{"compound": "rutile (titanium(IV) oxide)", "method": "PBEsol+U", "remark": "doubtful: it includes the strain energy of another functional's geometry", "energy relative to the Pbcn structure [meV/atom]": 0.310}
{"compound": "Pt₅Cu₇", "space_group": "Cm", "system": "-3% biaxial strain in the (001) plane", "method": "DFT (r2SCAN)", "volume [Å³ per atom]": 13}
{"compound": "PbBPO₅ (lead borophosphate)", "space_group": "P3₁21", "system": "+1.2% biaxial strain in the (10-10) plane", "method": "DFT-PBEsol", "volume [Å³ per atom]": 12, "experimental value": "unstrained PbBPO5 (P3121): volume 11.55 Å³/atom (diffraction)"}
{"compound": "BaSrCo₄C₄", "space_group": "I422", "system": "on the lattice of SrCaCo4C4", "method": "DFT (r2SCAN)", "density of states within about 0.2 eV of the Fermi level [states/eV per atom]": 0.532}
{"compound": "YAg₂Al₂", "space_group": "I4/mmm", "method": "DFT (r2SCAN)", "remark": "doubtful: the k-mesh, or the interpolation on it, may be too coarse", "lattice constant a [Å]": 4.192, "lattice constant c [Å]": 11.38}
{"compound": "double perovskite MgLa₂GeO₆", "system": "-2% biaxial strain in the (0001) plane", "method": "DFT-PBEsol", "mean electron mass [electron masses]": 1.38}
{"compound": "Pb5STe4", "space_group": "R-3m", "system": "+1.5% biaxial strain in the (11-20) plane", "method": "DFT-PBEsol", "volume [Å³ per atom]": 32}
{"compound": "C4H10N2O2", "space_group": "Pnma", "system": "-0.8% biaxial strain in the (100) plane", "method": "r²SCAN+D3(BJ)", "volume [Å³ per atom]": 9, "experimental value": "unstrained C4H10N2O2 (Pnma): volume 10.03 Å³/atom (293 K, diffraction)"}
{"compound": "Cs₂Sb₂TeSe₃", "space_group": "P1", "method": "PET-OMat-S+D3(BJ) (machine-learned potential)", "energy of formation [eV per atom]": -0.6}
{"compound": "Nb₂WMo₅", "space_group": "Imm2", "method": "SCAN+rVV10", "density of states within about 0.2 eV of the Fermi level [states/eV per atom]": 0.447}
{"compound": "AlSc2InN4", "space_group": "P2/m", "method": "MACE-MPA-0 (machine-learned potential)", "energy of formation [eV per atom]": -1.1}
{"compound": "MgCd3Te4", "space_group": "I-42m", "method": "DFT (r2SCAN)", "volume [Å³ per atom]": 35}
{"compound": "ScNiC₂", "space_group": "P4/nmm", "method": "rev-vdW-DF2", "density of states within about 0.2 eV of the Fermi level [states/eV per atom]": 0.426}
{"compound": "In₃Al₂B₂N₇", "space_group": "I4mm", "system": "at 3 GPa", "method": "DFT (r2SCAN)", "lattice constant a [Å]": 3.212, "lattice constant c [Å]": 27.51, "density [g/cm³]": 6.061, "mean distance to the nearest neighbour [Å]": 1.776, "shortest distance from B to its first shell of neighbours [Å]": 1.357, "longest distance from B to its first shell of neighbours [Å]": 1.540}
{"compound": "LaHfNO₂", "space_group": "Pmma", "system": "at 2.5 GPa", "method": "DFT (r2SCAN)", "longest distance from N to its first shell of neighbours [Å]": 2.043, "change in volume [%]": -1.301}
{"compound": "BaAu₂Ge", "space_group": "P6₃/mmc", "method": "hybrid DFT (HSE06)", "volume [Å³ per atom]": 26}
{"compound": "Hg₄SSe₃", "space_group": "Amm2", "method": "DFT (r2SCAN)", "volume [Å³ per atom]": 29}
{"compound": "AgPbBi₂Te₄", "space_group": "P2/m", "system": "at 2 GPa", "method": "rMS-RPBEl", "density of states within about 0.2 eV of the Fermi level [states/eV per atom]": 0.435}
{"compound": "C₈H₂₆Al₂N₄", "space_group": "P1̄", "method": "HSE06+D3", "computed smallest direct gap [eV]": 5.122}
{"compound": "Sn₂ZnCdTe₄", "space_group": "P3m1", "system": "+2% biaxial strain in the (0001) plane", "method": "sX-LDA", "computed smallest direct gap [eV]": 0.604}
{"compound": "hexagonal dipalladium silicide", "method": "AM05", "remark": "doubtful: it includes the strain energy of another functional's geometry", "energy of formation [eV per atom]": -0.8, "experimental value": "formation enthalpy -240.2 kJ/mol, or -0.8297 eV/atom"}
{"compound": "RbTl₃I₄", "space_group": "Cmmm", "method": "DFT (r2SCAN)", "energy of formation [eV per atom]": -1.1}
{"compound": "C6H18BGaO", "space_group": "P21/c", "system": "at 1 GPa", "method": "rVV10", "hole mass (harmonic mean over directions) [m_e]": 3.677}
{"compound": "TiWS₃Se", "space_group": "R3m", "method": "HSE06+D3(BJ)", "density of states within about 0.2 eV of the Fermi level [states/eV per atom]": 0.194}
{"compound": "VNi₂Al", "space_group": "P4/mmm", "system": "-2% biaxial strain in the (001) plane", "method": "r²SCAN+rVV10", "density of states within about 0.2 eV of the Fermi level [states/eV per atom]": 0.882, "mean Fermi velocity [10⁵ m/s]": 3.211, "energy relative to the unstrained cell [meV/atom]": 5.205, "mean in-plane stress, positive in tension [GPa]": -3.918}
{"compound": "PbCl₂F₃I", "space_group": "Cmce", "system": "at 0.5 GPa", "method": "HSE06+D3(BJ)", "remark": "doubtful: this method may have relaxed the cell to another structure than the given one", "computed band gap [eV]": 0.8}
{"compound": "Ag₂FeCuAs₂O₈", "space_group": "P4̄", "method": "DFT-PBEsol", "lattice constant a [Å]": 5.659, "density [g/cm³]": 5.296, "mean distance to the nearest neighbour [Å]": 1.839}
{"compound": "PbGe₃Te₄", "space_group": "R3m", "system": "at 2 GPa", "method": "DFT-PBEsol", "onset of strong absorption (10 per μm) [eV]": 0.834, "reflectance at 589 nm [%]": 71.98, "refractive index at 589 nm": 4.169, "extinction coefficient at 589 nm": 5.726, "refractive index at 193 nm": 1.153, "extinction coefficient at 193 nm": 1.881}
{"compound": "Rb5RhSeO2", "space_group": "P4/mmm", "method": "DFT-PBEsol", "shear modulus (Hill average) [GPa]": 10.61, "Young's modulus (Hill average) [GPa]": 27.53, "elastic constant C11 [GPa]": 41.33, "elastic constant C12 [GPa]": 7.20, "elastic constant C13 [GPa]": 12.89, "elastic constant C33 [GPa]": 60.61}
{"compound": "Fe₃RuNi₈", "space_group": "C2/m", "method": "DFT-PBEsol", "density [g/cm³]": 9.367, "mean distance to the nearest neighbour [Å]": 2.460, "lattice constant a [Å]": 8.669, "lattice constant b [Å]": 4.958, "lattice constant c [Å]": 6.090, "β of the conventional cell [°]": 90.81}
{"compound": "Zr₅TaSiC₃", "space_group": "P3m1", "system": "on the lattice of Ti5TaSiC3", "method": "DFT (LDA)", "density of states within about 0.2 eV of the Fermi level [states/eV per atom]": 0.415}
{"compound": "Mn₂Ga₃", "space_group": "P3̄m1", "method": "DFT (LDA)", "energy of formation [eV per atom]": -0.1}